{"compound": "FeO2H", "space_group": "Pna2_1", "experiment": "FeO2H (Cmc21): volume = 9.32 Å³/atom (diffraction)", "method": "GGA-PBE", "volume per atom [Å³ per atom]": 13.7}
{"compound": "cubic perovskite SrLiF3", "method": "r2SCAN0", "theoretical VBM–CBM gap [eV]": 10.82}
{"compound": "LiOH·H2O", "space_group": "Pm", "experiment": "LiOH(H2O) (C2/m): formation enthalpy = -188.77 kcal/mol (single crystal, 298 K)", "method": "r2SCAN+D4", "enthalpy of formation [eV atom⁻¹]": -1.36}
{"compound": "V2O3", "space_group": "Cmc2_1", "method": "r2SCAN+U", "magnetic moment [μ_B/atom]": 0.80}
{"compound": "PdSr2O3", "space_group": "Immm", "method": "r2SCAN meta-GGA", "high-frequency dielectric constant ε_∞ (r2SCAN)": 5.07}
{"compound": "MoCeC2", "space_group": "Pnma", "method": "r2SCAN meta-GGA", "shear modulus [GPa]": 112.6, "elastic modulus (E) [GPa]": 287}
{"compound": "SiTe", "space_group": "R3m", "method": "GGA-PBE", "density [g/cm³]": 5.10, "E_compound − E_competing phases [meV/atom]": 245, "cohesive energy [eV atom⁻¹]": 3.29, "D(E_F) [per eV per atom]": 0.02}
{"compound": "NiMn2Ba2Sb4", "space_group": "P4mm", "method": "GGA-PBE", "volume per atom [Å³ per atom]": 26.9}
{"compound": "In2Fe3Ag5S10", "space_group": "Pm", "method": "r2SCAN meta-GGA", "maximum magnetic moment on an individual atom [μB]": 3.46, "volume magnetization μ_0M [T]": 0.00, "energy by which FM order is favored over the best competing order [meV per magnetic atom]": -382}
{"compound": "CoMn2TaO6", "space_group": "P1", "method": "r2SCAN meta-GGA", "enthalpy of formation [eV atom⁻¹]": -2.21}
{"compound": "AgBS2", "space_group": "I-42d", "method": "r2SCANh", "theoretical smallest valence-to-conduction band separation at the same k-point [eV]": 3.12, "density [g/cm³]": 4.72, "E_compound − E_competing phases [meV/atom]": 46}
{"compound": "CaBiO2Br", "space_group": "P21/m", "method": "HSE06 hybrid DFT", "theoretical smallest valence-to-conduction band separation at the same k-point [eV]": 4.87}
{"compound": "Ac2MnPdO6", "space_group": "R-3", "method": "r2SCAN+U", "volume per atom [Å³ per atom]": 13.1}
{"compound": "NiMn2P2", "space_group": "P-4m2", "method": "r2SCAN meta-GGA", "volume per atom [Å³ per atom]": 13.6}
{"compound": "WCrO4", "space_group": "I4_1md", "method": "r2SCAN+U", "enthalpy of formation [eV atom⁻¹]": -2.25}
{"compound": "Th5Bi2S13", "space_group": "R-3m", "method": "HSE06 hybrid DFT", "theoretical smallest valence-to-conduction band separation at the same k-point [eV]": 1.53}